DFT results

- filled skutterudite Ru₄EuSb₁₂: DFT-r2SCAN minimum Ru–Sb interatomic distance 2.63 Å, minimum Eu–Sb interatomic distance 3.52 Å
- RbTaSi3O9 (space group P-6c2): DFT-r2SCAN CBM effective mass 3.40 m_0
- monoclinic K₂SiO₂(OH)₂·5H₂O (space group P2₁): r2SCAN+rVV10 shifted to the HSE06 gap refractive index at 589 nm at 40° to the c axis 1.49, refractive index n along [010] at λ = 589 nm 1.49, refractive index at 589 nm in a direction 47° from the a axis 1.50
- Ca2Zn7Ga (space group P-4m2): DFT-r2SCAN L* 88, CIE a* -6, CIELAB b* 9, C* value in CIELAB color space 11
- rhombohedral NbAgO₃ (space group R3̄): DFT-r2SCAN average Ag Bader charge 0.75 e, average Nb Bader charge 2.80 e, average O Bader charge -1.18 e
- SrGaTeO5 (space group C2/c): DFT-r2SCAN reflectivity for light of wavelength 450 nm 13 %, reflectivity for light of wavelength 550 nm 10 %, reflectivity for light of wavelength 633 nm 8 %, reflectivity for light of wavelength 650 nm 7 %
- rhombohedral Sc₈AsSe₄S₃ (space group R3̄m): DFT-r2SCAN elastic shear modulus 53.5 GPa, Young's modulus 135 GPa, Poisson ratio 0.26, ρ 4.53 g/cc, bulk modulus of elasticity 92.9 GPa, A^U 1.0
- monoclinic MoTa₄S₁₀ (space group Cm): r2SCAN+rVV10 minimum Mo–S interatomic distance 2.42 Å, minimum Ta–S interatomic distance 2.42 Å
- ScZrGa4 (space group Immm): DFT-r2SCAN absorption cross section per particle volume (C_abs/V) for a small sphere immersed in water, 400 to 700 nm 11 μm²/μm³, absorption cross section per particle volume (C_abs/V) for a small sphere immersed in water, 700 to 1350 nm 5.2 μm²/μm³
- orthorhombic GaPd₃Sr₄ (space group Pmm2): DFT-r2SCAN Sr 4d contribution to N(EF) in states per eV per Sr atom 0.31, Pd 4d contribution to N(EF) in states per eV per Pd atom 0.11, Ga 4s contribution to N(EF) in states per eV per Ga atom 0.025, Ga 4p contribution to N(EF) in states per eV per Ga atom 0.73
- rhombohedral AcH₃F₆ (space group R3m): DFT-r2SCAN electron density-of-states effective mass 0.61 m_0, effective density of states at the conduction band edge at 300 K 1.2e+19 per cm³, gap to the next-higher conduction band 1.86 eV, mh* 5.9 m_0, DOS effective mass m*_DOS (holes) 5.5 m_0, VB effective density of states at 300 K 3.2e+20 per cm³
- tetragonal Zn₃PdLa₄ (space group P4/mmm): DFT-r2SCAN position of the reflectivity dip 600 nm, reflectance at the dip minimum 56 %
- Ba3Pt4Ga2 (space group C2/m): DFT-r2SCAN average Ba Bader charge 1.29 e, average Pt Bader charge -1.14 e, average Ga Bader charge 0.35 e
- monoclinic Al₂In₂Y₃ (space group C2/m): DFT-r2SCAN absorption cross section per particle volume (C_abs/V) for a small sphere immersed in water, 400 to 700 nm 18 μm²/μm³, absorption cross section per particle volume (C_abs/V) for a small sphere immersed in water, 700 to 1350 nm 6.6 μm²/μm³
- Hf2TiPt4Sb4 (space group I-42m): DFT-r2SCAN m* of holes parallel to the (001) plane 0.30 m_0
- trigonal Al₂Au₂MgLa (space group P3̄m1): DFT-r2SCAN D(EF) with spin-orbit interaction 0.48 per eV per atom
- monoclinic Cu₃BaAs₂ (space group C2/m): DFT-r2SCAN average interband contribution to Im(ε) in the 800–2500 nm range 11
- triclinic C₁₂H₂₁NO₂ (space group P1̄): r2SCAN+rVV10 average atomic basin volume of carbon from Bader analysis 8.1 Å³, average atomic basin volume of hydrogen from Bader analysis 6.5 Å³, average atomic basin volume of oxygen from Bader analysis 15.4 Å³, average atomic basin volume of nitrogen from Bader analysis 11.6 Å³
- tetragonal La₇GeBi₂N₂ (space group I4/mmm): r2SCAN+rVV10 E_form -1.2 eV atom⁻¹
- monoclinic CuRu₂La₄ (space group Cm): DFT-r2SCAN ωp 2.19 eV, root mean square (RMS) electron velocity on the Fermi surface 2.73 ×10⁵ m/s, ρ0 × λ 29.9 ×10⁻¹⁶ Ω m², minimum plasma energy ħω_p 2.14 eV, maximum Drude plasma frequency 2.21 eV, ρλ along the most favorable axis 28.4 ×10⁻¹⁶ Ω m²
- cubic TiCu₃LiSe₄ (space group P4̄3m): DFT-HSE06 calculated lowest direct bandgap 2.68 eV, calculated Eg (with SOC) 2.20 eV [experiment: band gap 1.86 eV (powder, diffuse reflectance)]
- tetragonal RaNa₆O₄ (space group P4₂/nmc): DFT-r2SCAN minimum Na–O interatomic distance 2.31 Å, minimum Ra–O interatomic distance 2.59 Å
- monoclinic Ba₂N₂S (space group C2/c): r2SCAN+rVV10 electron effective mass along b 0.75 m_0, effective mass of electrons at an angle of 14° to [101] 0.90 m_0, effective mass of electrons at an angle of 23° to [101̄] 1.2 m_0
- triclinic C₁₇H₁₃BrO₂Se (space group P1̄): r2SCAN+rVV10 E_form 0.0 eV atom⁻¹